| crystal | symmetry | system | experimental value | method | volume per atom [Å3/atom] |
|---|---|---|---|---|---|
| HfSiO4 | F-43m | -3.6% uniaxial strain along [111] | unstrained HfSiO4 (I41/amd): volume 10.73 Å³/atom (diffraction) | PBE+D3(BJ) | 23.1 |
| WSSe | #8 | uniaxial [010] strain of -1.5% | - | PET-OMAD-S+D3(BJ) (machine-learned potential) | 17.6 |
| InGaP2 | #156 | (0001) plane strained biaxially by +4.5% | - | GGA-PBE | 25.3 |
| Ti3Zn | #25 | - | - | GGA-PBEsol | 15.8 |
| MgZn2O3 | #8 | (001) plane strained biaxially by +0.75% | - | DFT-LDA | 11.5 |
| monostrontium ruthenate | #74 | - | SrRuO3 (Pnma): volume 12.08 Å³/atom (diffraction) | vdW-DF-C09 | 12.0 |
| ZrTaSi2 | #11 | - | - | GGA-PBEsol | 16.1 |
| 4H-zinc monosulfide | - | relaxed from P63mc polymorph 2 | volume 19.81 Å³/atom (4-layer polytype, diffraction) | MACE-MPA-0 (machine-learned potential) | 20.2 |